First-principles data

compound, space group, case, method, remark, result, measured
TiAl2, Cmmm, -, HSE12s, -, volume 15.6 Å³ per atom, volume 16.09 Å³/atom (diffraction)
HgGa4P4Se, R3m, +1.5% biaxial strain in the (0001) plane, r2SCAN meta-GGA, -, softest optical mode frequency at q = 0 (negative if unstable) 24.41 cm⁻¹, -
Cd2ZnO3, Cc, at p = 10 GPa, PET-MAD-S 1.6+D3(BJ) (machine-learned potential), without LO-TO splitting, maximum zone-center phonon frequency (no LO-TO splitting) 522 cm⁻¹, -
BaPt4Cd, F-43m, -, PET-OMat-S (machine-learned potential), without LO-TO splitting, maximum zone-center phonon frequency (no LO-TO splitting) 184 cm⁻¹, -
BiRhCl6, C2, at the lattice parameters of BiRhBr6, r2SCAN+D3(BJ), without LO-TO splitting, maximum zone-center phonon frequency (no LO-TO splitting) 299 cm⁻¹, -
SrCdOTe, P63mc, -, r2SCAN+D3(BJ)-ATM, -, softest optical mode frequency at q = 0 (negative if unstable) 40.11 cm⁻¹; average ε∞ 5.501; directionally averaged long-wavelength refractive index 2.345, -
Zr2TeSe3Cl4, Cm, -, r2SCAN+D3(BJ), -, mean Se NN distance 2.389 Å; mean Te NN distance 2.503 Å, -
YZr2Al, P4/mmm, -, SevenNet-l3i5 (machine-learned potential), without LO-TO splitting, maximum zone-center phonon frequency (no LO-TO splitting) 253 cm⁻¹, -